| crystal | symmetry | system | method | remark | theoretical energy band gap [eV] | lab value |
|---|---|---|---|---|---|---|
| GeSc4Te7 | P-3m1, #164 | - | LDA | doubtful: the gap is so narrow that the bands may be crossed or inverted | 0.11 | - |
| S | P3221 | - | HSE06@PBE | - | 2.92 | S (Fddd): band gap 2.5 eV |
| Ti2CoAl3 | P4mm | at 2.5 GPa | PBE | - | 0.00 | - |
| Sr2HfPbO6 | Fm-3m | - | HSE06 | - | 3.85 | - |
| Fe2PtPdNi4 | Pmmm | - | PBEsol | - | 0.00 | - |
| YSc2In2N5 | Immm | +2% biaxial strain in the (100) plane | PBE | - | 1.07 | - |
| InS (indium monosulfide) | C2/m, #12 | -0.5% (001) biaxial strain | rev-vdW-DF2 | - | 0.77 | unstrained InS (orthorhombic, Pnnm): band gap 2.11 eV (single crystal, 10 K, optical absorption) |
| Hf3Si3N8 | P-6, #174 | at the lattice parameters of Ge3Si3N8 | HSEsol | - | 2.16 | - |